| formula | space group | case | measured | theory | volume per atom [Å^3/atom] |
|---|---|---|---|---|---|
| NaSr3Ti2V2N8 | P4mm | - | - | DFT (r2SCAN) | 13.9 |
| monoclinic V5Mn2Zn3 | No. 6 | - | - | DFT (r2SCAN) | 13.7 |
| Sr2La2NbAs5 | Pmc21 | no spin | - | DFT (r2SCAN) | 28.9 |
| TiVNi4Zn2Sb4 | P-42m | - | - | DFT (r2SCAN) | 17.0 |
| ScHf(CN2)2N | Cc | - | - | r2SCAN+rVV10 | 11.2 |
| Co6RhPt | Pmma | - | - | DFT (r2SCAN) | 11.8 |
| weberite Cd2Sb2O7 | - | - | - | DFT (r2SCAN) | 12.5 |
| AuGe2BO6 | P1 | no spin | - | DFT (r2SCAN) | 15.1 |
| MgMn4Ge3 | P4mm | - | - | DFT (r2SCAN) | 16.7 |
| monoclinic Y2ZnNiSe5 | No. 8 | NSP calculation | - | r2SCAN+rVV10 | 24.6 |
| cubic CdCo3S4 | No. 215 | - | - | DFT (r2SCAN) | 19.8 |
| Ca3Co2O5 | P-3m1 | - | - | r2SCAN+U | 11.9 |
| orthorhombic Sr(OH)2 | No. 41 | - | - | DFT (r2SCAN) | 12.2 |
| rhombohedral ZnBe3Mo4N8 | No. 160 | - | - | DFT (PBEsol) | 9.1 |
| PtWCl6 | P-1 | - | - | r2SCAN+rVV10 | 24.2 |
| orthorhombic TbTiVN4 | No. 19 | - | - | DFT (r2SCAN) | 13.1 |
| NiAlAsSe | P3m1 | - | - | r2SCAN+rVV10 | 18.8 |
| monoclinic CrNb2Se4 | No. 12 | - | volume = 19.17 Å³/atom (diffraction) | r2SCAN+rVV10 | 19.6 |
| tetragonal Sr2Y2CP2 | No. 99 | - | - | DFT (r2SCAN) | 28.5 |
| monoclinic GdZn3O4 | No. 11 | - | - | DFT (r2SCAN) | 13.3 |
| monoclinic TiPt2 | No. 11 | - | - | DFT (r2SCAN) | 15.2 |
| triclinic Cu2Se3 | No. 2 | - | - | r2SCAN+rVV10 | 21.7 |
| InSiS | R-3m | - | - | r2SCAN+rVV10 | 23.3 |
| triclinic Ga2GeO5 | No. 2 | - | - | r2SCAN+U | 10.6 |
| Mo5Re3O24 | P1 | - | - | r2SCAN+U | 13.2 |
| rhombohedral Th5CdGe4 | No. 160 | - | - | r2SCAN+rVV10 | 28.9 |
| hexagonal Ti4CdB6 | No. 187 | - | - | DFT (r2SCAN) | 10.5 |
| rhombohedral UReO6 | No. 155 | - | - | r2SCAN+rVV10 | 14.1 |
| rhombohedral Zr3O2 | No. 166 | - | - | DFT (r2SCAN) | 14.4 |
| monoclinic Y3NiHfN5 | No. 12 | - | - | DFT (r2SCAN) | 12.7 |
| tetragonal LaCu3O6 | No. 137 | - | - | DFT (r2SCAN) | 10.6 |
| monoclinic CsTaS4 | No. 8 | - | - | DFT (r2SCAN) | 39.7 |